When NaGdO2 (space group I41/amd) (+3% biaxial strain in the (001) plane) is calculated with PET-OMat-S (machine-learned potential), the min. optical phonon freq. at Γ (imag. as negative) is 99.92 1/cm.

When Hf5C4N (space group R-3m) (+2.4% biaxial strain in the (0001) plane) is calculated with MACE-MPA-0 (machine-learned potential), the volume is 13 Å3/atom.

When MoTiN2 (space group R-3m) (on the lattice of ZrTiN2) is calculated with PBEsol, the density of states within about 0.2 eV of the Fermi energy is 0.646 states/eV per atom and the mean Fermi velocity ⟨v_F⟩ is 4.713 10⁵ m/s.

When GeSiN2O (space group P21) (-1.5% biaxial strain in the (100) plane) is calculated with PBE, the volume is 13 Å3/atom.

When tetragonal NbP (space group I41md) is calculated with PBEsol, the K_0 is 203 GPa. In experiments on NbP (I41md), the bulk modulus is 207 GPa (synchrotron XRD in a diamond anvil cell).

We ran PBE on FePd (space group R-3m) and found that its density of states within about 0.2 eV of the Fermi energy is 0.922 states/eV per atom, its spin polarisation in the vicinity of the Fermi level is -68.79 % and its highest spin moment of any atom is 2.974 μ_B. In experiments on FePd (P4/mmm), the ordered moment is 2.9 μB (for Fe, neutron diffraction).

When PrAlO2S (space group P4/mmm) is calculated with PET-OMat-S (machine-learned potential), the volume is 14 Å3/atom.

When orthorhombic SrHfO3 (space group Imma) is calculated with HSE03, the computed bandgap is 5.3 eV. In experiments on SrHfO3 (cubic perovskite, Pm-3m), the band gap is 6.1 eV.

We ran GW (G₀W₀@PBE) on 1T-SnSe2 and found that its computed bandgap is 0.7 eV. Experiment gives it a band gap of 0.97 eV (CdI2 type, single crystal, 300 K, indirect, forbidden transitions, optical absorption edge).

We ran PBE on HfNbCN (space group P21/m) (remark: doubtful: it includes the strain energy of another functional's geometry) and found that its ΔE relative to the R3m configuration is -7.446 meV per atom.

We ran LAK on cubic BaZrO3 (space group Pm-3m) (+2% biaxial strain in the (111) plane, other dimensions held) and found that its computed bandgap is 3.6 eV. Experiment gives unstrained BaZrO3 (cubic perovskite, Pm-3m) a band gap of 5.3 eV.

When La2TiFeO6 (space group P4/mmm) is calculated with SCAN (remark: doubtful), the net spin moment is 0.4 μB per atom.

When orthorhombic Ti2Pd3 (space group Cmcm) (+1.2% shear strain between [010] and [001]) is calculated with PBEsol, the mean nearest-neighbour distance is 2.611 Å, the smallest first-neighbour distance of titanium is 2.590 Å and the longest Ti–neighbour distance in the first coordination sphere is 3.122 Å.

We ran PBEsol on 2H-CuAlO2 (space group P63/mmc) (-1.5% uniaxial strain along [0001]) (remark: without LO-TO splitting) and found that its highest-frequency Γ mode without LO–TO splitting is 848 1/cm. In the lab, unstrained CuAlO2 (rhombohedral delafossite, R-3m) shows a highest zone-centre phonon of 767.2 cm⁻¹ (Raman spectroscopy).

We ran B3LYP on trigonal ordered Ga0.5Al0.5N (space group P3m1) and found that its computed minimum direct energy gap is 4.514 eV.

We ran r²SCAN on rhombohedral NaBiTi2O6 (space group R3) and found that its volume is 12 Å3/atom.

When cubic SrZrO3 is calculated with SCAN, the effective mass of electrons is 0.51 m₀.

We ran LAK on Ca2TiSnO6 (space group Fm-3m) and found that its min. optical phonon freq. at Γ (imag. as negative) is -232.5 1/cm.

We ran LDA on cubic RbCdBr3 (space group Pm-3m) and found that its Poisson's ratio from the Hill-averaged bulk and shear moduli is 0.312, its longitudinal sound velocity v_l (polycrystalline) is 3.357 km s⁻¹, its S-wave velocity of the polycrystalline material is 1.754 km s⁻¹ and its Debye temperature derived from elastic moduli is 185.0 K.

When rhombohedral ordered CoGe0.25Si0.75 (space group R3) (+1.5% biaxial strain in the (0001) plane, other dimensions held) is calculated with GFN1-xTB (tight binding), the strain energy per atom is 6.573 meV per atom and the half-trace of the in-plane stress tensor (compression negative) is 5.750 GPa.

When cubic YNiBi (space group F-43m) (on the lattice of YPtBi) is calculated with PBEsol, the highest spin moment of any atom is 0.000 μ_B.

We ran PBEsol on tetragonal Hg2FI (space group I4mm) (remark: without LO-TO splitting) and found that its highest-frequency Γ mode without LO–TO splitting is 392 1/cm.

When monoclinic Pb5CdS4Se2 (space group C2/m) is calculated with SevenNet-l3i5 (machine-learned potential), the E_form is -0.5 eV per atom.

We ran rev-vdW-DF2 on monoclinic Mo4S5SeTe2 (space group Cm) and found that its computed minimum direct energy gap is 0.726 eV.

We ran PBE on CdZn3Se3Te (space group Pmm2) (remark: without LO-TO splitting) and found that its highest-frequency Γ mode without LO–TO splitting is 211 1/cm.

We ran PBEsol on orthorhombic IrNiGe (space group Amm2) and found that its E_form is -0.2 eV per atom.

When orthorhombic LiNb2O5 (space group Cmmm) (+0.75% uniaxial strain along [010]) is calculated with optB88-vdW, the computed bandgap is 0.0 eV.

We ran PBEsol on cubic YSi (space group Fm-3m) (remark: doubtful: it includes the strain energy of another functional's geometry) and found that its relative energy vs. the Cmcm polymorph is 427.4 meV per atom.

We ran LDA on tetragonal ordered Mo0.5W0.5O3 (space group P4/mmm) (+0.5% biaxial strain in the (001) plane) (remark: doubtful: the gap is so narrow that the bands may be crossed or inverted) and found that its computed minimum direct energy gap is 0.039 eV.

When rhombohedral Hf2ZrTiO8 (space group R3m) (at 6 GPa) is calculated with r²SCAN, the directionally averaged hole effective mass (harmonic mean) is 0.745 m₀.

We ran PBE on InBiOF5 (space group C2/m) (remark: doubtful: it includes the strain energy of another functional's geometry) and found that its E_form is -2.0 eV per atom.

We ran PBEsol on rhombohedral BiP (space group R3m) and found that its unit cell dimension a is 4.069 Å, its length of lattice vector c is 10.37 Å, its ρ is 8.041 g/cc, its mean nearest-neighbour distance is 2.749 Å and its minimum nearest-neighbour distance for Bi is 2.749 Å.